We ran MGGAC on tetragonal Al₆Cu₃Ni₂Pt in #99 and found that its density of electronic states g(E) within roughly 0.4 eV on either side of the Fermi level is 0.238 states/eV per atom. We ran HSE06 on orthorhombic Fe₆Ga₆Y in #71 and found that its density of electronic states g(E) within roughly 0.4 eV on either side of the Fermi level is 0.335 states/eV per atom, its near-EF spin polarization is -15.26 % and its maximum local spin moment is 2.879 μB. Experimentally, Fe6Ga6Y (alloy, I4/mmm) has an ordered moment of 1.68 μB (for Fe, 15 K, neutron powder diffraction). We ran vdW-DF3-opt1 on tetragonal Ag₄AlCdIn₂La₂ in #99 and found that its density of electronic states g(E) within roughly 0.4 eV on either side of the Fermi level is 0.666 states/eV per atom. When Ge substituting for Sb in CsNaCd2Sb2 in P-3m1 (1 in 8) is calculated with HSE06, the density of electronic states g(E) within roughly 0.4 eV on either side of the Fermi level is 0.227 states/eV per atom. We ran r2SCAN+SOC on SrCuO2 in Cmcm and found that its density of electronic states g(E) within roughly 0.4 eV on either side of the Fermi level is 0.177 states/eV per atom. We ran optB88-vdW on Hf2NbGe in P4/mmm and found that its density of electronic states g(E) within roughly 0.4 eV on either side of the Fermi level is 0.763 states/eV per atom. When Na substituting for Al in NiAs-type aluminum arsenide in #194 (1 in every 18 substituted) is calculated with r2SCAN+D3(BJ)-ATM, the density of electronic states g(E) within roughly 0.4 eV on either side of the Fermi level is 0.298 states/eV per atom. We ran PBEsol on Tl substituting for In (site 3 of 4) in monoclinic In₅Pt in #12 (1 in every 20 substituted) (remark: doubtful) and found that its density of electronic states g(E) within roughly 0.4 eV on either side of the Fermi level is 0.264 states/eV per atom. We ran HSE06 on Pb substituting for Ag (next to 5 Ag and 5 Sc) in tetragonal Ag₃AuSc₂ in #99 (1 in every 12 substituted) and found that its density of electronic states g(E) within roughly 0.4 eV on either side of the Fermi level is 0.205 states/eV per atom. We ran HSE06 on a neutral La-on-Ca antisite in CaLaRh2 in P4/mmm (32-atom cell) and found that its density of electronic states g(E) within roughly 0.4 eV on either side of the Fermi level is 0.334 states/eV per atom. We ran r²SCAN on a neutral C interstitial in Mg2BiO4 in I41/amd (28-atom cell) and found that its density of electronic states g(E) within roughly 0.4 eV on either side of the Fermi level is 0.000 states/eV per atom. When a neutral vacancy on the Se sublattice (site 1 of 3) in triclinic S₅Se₃Sn₃Ti in #1 (24-atom host supercell) is calculated with HISS, the density of electronic states g(E) within roughly 0.4 eV on either side of the Fermi level is 0.029 states/eV per atom. When W substituting for Ti in 211 MAX phase AlCTi₂ (1 in every 16 substituted) is calculated with HSE06, the density of electronic states g(E) within roughly 0.4 eV on either side of the Fermi level is 0.286 states/eV per atom. When hexagonal Al₂MnSi in #194 is calculated with HISS, the density of electronic states g(E) within roughly 0.4 eV on either side of the Fermi level is 0.290 states/eV per atom. We ran HSE06 on a neutral vacancy on the Ta sublattice in rhombohedral Mo₃Ta₃W₂ in #166 (32-atom host supercell) and found that its density of electronic states g(E) within roughly 0.4 eV on either side of the Fermi level is 0.544 states/eV per atom. We ran r2SCAN-L on rhombohedral MgS₈Ti₄ in #166 and found that its density of electronic states g(E) within roughly 0.4 eV on either side of the Fermi level is 0.533 states/eV per atom.